First-principles data

Mo$_2$BC (Cmcm, No. 63) | r2SCAN+D3 | isotropic shear modulus: 202 GPa | Young's modulus (isotropic average): 507 GPa | isotropic Poisson ratio ν: 0.253 | elastic stiffness constant C$_{11}$: 573 GPa | elastic stiffness constant C$_{12}$: 216 GPa | elastic stiffness constant C$_{13}$: 227 GPa [experimental value: Young's modulus 460 GPa (orthorhombic)]
alpha-BiB3O6 (C2) | optB88-vdW | isotropic shear modulus: 30.9 GPa | Young's modulus (isotropic average): 76.6 GPa | isotropic Poisson ratio ν: 0.238 | elastic stiffness constant C$_{11}$: 219 GPa | elastic stiffness constant C$_{12}$: 64.7 GPa | elastic stiffness constant C$_{13}$: 67.2 GPa
face-centered cubic Pt | r2SCAN+D4 | isotropic shear modulus: 53.3 GPa | Young's modulus (isotropic average): 150 GPa | isotropic Poisson ratio ν: 0.411 | elastic stiffness constant C$_{11}$: 342 GPa | elastic stiffness constant C$_{12}$: 250 GPa | elastic stiffness constant C$_{13}$: 250 GPa [experimental value: shear modulus 59.7 GPa, Young's modulus 168 GPa (fcc), Poisson's ratio 0.39 (298 K), C11 346.7 GPa (fcc, 298 K), C12 250.7 GPa (fcc, 298 K)]
AuIn$_2$ (Fm$\bar{3}$m, No. 225) | vdW-DF2 | isotropic shear modulus: 7.36 GPa | Young's modulus (isotropic average): 20.1 GPa | isotropic Poisson ratio ν: 0.370 | elastic stiffness constant C$_{11}$: 36.8 GPa | elastic stiffness constant C$_{12}$: 20.2 GPa | elastic stiffness constant C$_{13}$: 20.2 GPa
goslarite (ZnSO$_4$·7H$_2$O) | B3LYP | isotropic shear modulus: 11.6 GPa | Young's modulus (isotropic average): 29.8 GPa | isotropic Poisson ratio ν: 0.291 | elastic stiffness constant C$_{11}$: 37.6 GPa | elastic stiffness constant C$_{12}$: 18.4 GPa | elastic stiffness constant C$_{13}$: 16.9 GPa
half-Heusler HfCoSb (F$\bar{4}$3m, No. 216) | rVV10 | isotropic shear modulus: 78.3 GPa | Young's modulus (isotropic average): 197 GPa | isotropic Poisson ratio ν: 0.259 | elastic stiffness constant C$_{11}$: 260 GPa | elastic stiffness constant C$_{12}$: 74.7 GPa | elastic stiffness constant C$_{13}$: 74.7 GPa [experimental value: Young's modulus 192 GPa (sound velocities)]
cubic BaF$_2$ (Fm$\bar{3}$m, No. 225) | r2SCAN+D4 | isotropic shear modulus: 25.8 GPa | Young's modulus (isotropic average): 67.9 GPa | isotropic Poisson ratio ν: 0.318 | elastic stiffness constant C$_{11}$: 95.1 GPa | elastic stiffness constant C$_{12}$: 45.6 GPa | elastic stiffness constant C$_{13}$: 45.6 GPa [experimental value: shear modulus 25 GPa (cubic, polycrystal, 293 K), Young's modulus 66.03 GPa (surface modulus of uncoated optical substrate), Poisson's ratio 0.309 (298 K, Hill average of single-crystal elastic constants), C11 89.1 GPa (300 K), C12 41.12 GPa (300 K, ultrasonic pulse-echo)]
CeVO4 (I41/amd) | optB86b-vdW | isotropic shear modulus: 40.9 GPa | Young's modulus (isotropic average): 110 GPa | isotropic Poisson ratio ν: 0.342 | elastic stiffness constant C$_{11}$: 210 GPa | elastic stiffness constant C$_{12}$: 33.6 GPa | elastic stiffness constant C$_{13}$: 74.7 GPa
Li$_2$B$_4$O$_7$ (I4$_1$cd, No. 110) | r2SCANh | isotropic shear modulus: 46.4 GPa | Young's modulus (isotropic average): 102 GPa | isotropic Poisson ratio ν: 0.0946 | elastic stiffness constant C$_{11}$: 134 GPa | elastic stiffness constant C$_{12}$: -1.7 GPa | elastic stiffness constant C$_{13}$: 25.0 GPa [experimental value: C11 135.3 GPa, C12 0.5 GPa (single crystal), C13 31.9 GPa]
rock-salt AgCl (Fm-3m) | AM05 | isotropic shear modulus: 7.29 GPa | Young's modulus (isotropic average): 20.9 GPa | isotropic Poisson ratio ν: 0.431 | elastic stiffness constant C$_{11}$: 64.7 GPa | elastic stiffness constant C$_{12}$: 42.8 GPa | elastic stiffness constant C$_{13}$: 42.8 GPa [experimental value: shear modulus 8.1 GPa (rocksalt), Young's modulus 20 GPa, Poisson's ratio 0.413 (rock salt, 300 K, Hill average of single-crystal constants, ultrasonic pulse), C11 60.1 GPa (single crystal, 293 K, ultrasonic), C12 36 GPa (NaCl structure)]
SrIn$_2$As$_2$ (P6$_3$/mmc, No. 194) | PBE+D3 | isotropic shear modulus: 29.4 GPa | Young's modulus (isotropic average): 73.2 GPa | isotropic Poisson ratio ν: 0.245 | elastic stiffness constant C$_{11}$: 89.4 GPa | elastic stiffness constant C$_{12}$: 26.4 GPa | elastic stiffness constant C$_{13}$: 28.0 GPa
B1 CsF | B3LYP | isotropic shear modulus: 9.95 GPa | Young's modulus (isotropic average): 25.8 GPa | isotropic Poisson ratio ν: 0.297 | elastic stiffness constant C$_{11}$: 38.1 GPa | elastic stiffness constant C$_{12}$: 12.7 GPa | elastic stiffness constant C$_{13}$: 12.7 GPa [experimental value: shear modulus 9.61 GPa (NaCl structure, polycrystal, 298 K, Voigt-Reuss-Hill average of single-crystal constants, from single-crystal elastic constants), Young's modulus 25.41 GPa (NaCl structure, polycrystal, 298 K, Voigt-Reuss-Hill average of single-crystal constants, from single-crystal elastic constants), Poisson's ratio 0.318 (Voigt-Reuss-Hill average of Haussühl's measured elastic constants), C11 44.06 GPa (NaCl structure), C12 13.8 GPa (NaCl structure, single crystal, 298 K, adiabatic, ultrasonic)]